Calculations on GeSi4C5 [P3m1] (+1% biaxial strain in the (0001) plane, other dimensions held) with HSE06@PBE yield a calculated minimum vertical band gap of 3.781 eV.

Calculations on monoclinic NbTaSc$_2$O$_8$ [P2, monoclinic] with LDA yield a calculated minimum vertical band gap of 3.687 eV.

With GW (G0W0 from PBEsol), we obtain for WMo3Se8 [Pmm2] a calculated minimum vertical band gap of 1.609 eV.

Calculations on NaAgCl2 [P4/mmm] with GW (G0W0 from PBE) yield a calculated minimum vertical band gap of 5.231 eV.

With r2SCAN+D3(BJ), we obtain for ZrSnSSe3 [P3m1] a calculated minimum vertical band gap of 1.292 eV.

With r2SCAN+D3(BJ), we obtain for orthorhombic CdNaHBr$_2$ [Pmmm, orthorhombic] a calculated minimum vertical band gap of 3.100 eV.

With HSE06@PBE, we obtain for tetragonal Hg$_6$CdCaS$_8$ [P$\bar{4}$2m, tetragonal] (at a pressure of 4 GPa) a calculated minimum vertical band gap of 1.149 eV.

With HSEsol, we obtain for orthorhombic hafnium germanate [Cmmm, orthorhombic] ([001]–[100] shear strain: +3.6%) a calculated minimum vertical band gap of 3.184 eV.

With r2SCAN, we obtain for trigonal Pb$_6$S$_5$Te [P3m1, trigonal] a calculated minimum vertical band gap of 0.993 eV.

Calculations on tetragonal CaNa$_2$OF$_2$ [P4/mmm, tetragonal] with PBEsol yield a calculated minimum vertical band gap of 2.210 eV.

Calculations on Zn2PI [R3m] (at 0.5 GPa) with HSE06@PBE yield a calculated minimum vertical band gap of 1.839 eV.

With HSE06@PBE, we obtain for rhombohedral zinc silicon nitride [R3m, rhombohedral] (biaxial ε$_∥$ = -0.8%, (0001) plane) a calculated minimum vertical band gap of 2.277 eV.

Calculations on AgBr [F-43m] with PBE0 yield a calculated minimum vertical band gap of 2.679 eV. In experiments on AgBr (phase not stated), the smallest direct gap is 4.44 eV (4.2 K, exciton peak plus binding energy, optical absorption).

Calculations on Al2SeS [P3m1] (+4.5% biaxial strain in the (0001) plane, other dimensions held) with HSE06@PBE yield a calculated minimum vertical band gap of 2.287 eV.

Calculations on CuZn2GaS4 [I-42m] (+2% uniaxial strain along [001], other dimensions held) with HSE06+D3(BJ) yield a calculated minimum vertical band gap of 2.595 eV.

Calculations on rhombohedral cesium germanium iodide with HSEsol yield a calculated minimum vertical band gap of 0.652 eV. As measured, it has a band gap of 1.63 eV.

Calculations on calcite-type gallium borate (biaxial ε$_∥$ = +1%, (10$\bar{1}$0) plane) with HSE06@PBE yield a calculated minimum vertical band gap of 5.917 eV.

With PBEsol, we obtain for a sheet of SnO2 (+2% uniaxial strain in its plane, at right angles to a shortest lattice vector) a calculated minimum vertical band gap of 3.286 eV.

Calculations on tetragonal Cs$_2$BrI [P4/mmm, tetragonal] with HSE06@PBE yield a calculated minimum vertical band gap of 4.636 eV.

With PBE0@PBE, we obtain for wolframite-type zinc tungstate (biaxial ε$_∥$ = +2%, (100) plane) a calculated minimum vertical band gap of 5.286 eV.

Calculations on cubic SnKCsCl$_6$ [F$\bar{4}$3m, cubic] with rev-vdW-DF2 yield a calculated minimum vertical band gap of 2.019 eV.

With PBE+D3(BJ), we obtain for β-quartz silica (+2% (11$\bar{2}$0) biaxial strain, out-of-plane dimension fixed) a calculated minimum vertical band gap of 5.625 eV. In the lab, unstrained SiO2 (P42/mnm) shows an optical gap of 8.75 eV (single crystal, 290 K, optical absorption threshold).

With HSE06, we obtain for LaSc2LuO6 [R32] a calculated minimum vertical band gap of 5.396 eV.

Calculations on orthorhombic Zr$_2$SrBaO$_6$ [Amm2, orthorhombic] with PBE0@PBE yield a calculated minimum vertical band gap of 6.128 eV.

Calculations on Cd2STe [P-4m2] (+1.5% biaxial strain in the (110) plane, other dimensions held) with HSE06@PBE yield a calculated minimum vertical band gap of 1.044 eV.

With HSE06+D3(BJ), we obtain for cubic Cd$_3$ZnSe$_4$ [P$\bar{4}$3m, cubic] a calculated minimum vertical band gap of 1.599 eV.

With r2SCAN, we obtain for Mg5HgO6 [C2/m] a calculated minimum vertical band gap of 1.936 eV.

Calculations on monoclinic SnGe$_4$Te$_5$ [Cm, monoclinic] with HSE06@PBE yield a calculated minimum vertical band gap of 0.784 eV.

Calculations on tetragonal Si$_2$CGe [I$\bar{4}$2d, tetragonal] with PBE yield a calculated minimum vertical band gap of 0.463 eV.

With PBE, we obtain for AgHgAsS3 [Cc] (-1.6% biaxial strain in the (010) plane) a calculated minimum vertical band gap of 1.185 eV. Experiment gives unstrained AgHgAsS3 (Cc) a band gap of 1.9 eV (powder).

Calculations on rock-salt lithium hydride with HSE03 yield a calculated minimum vertical band gap of 3.765 eV.

Calculations on rhombohedral CdMgSiGeO$_6$ [R3, rhombohedral] with PBE0@PBE yield a calculated minimum vertical band gap of 5.272 eV.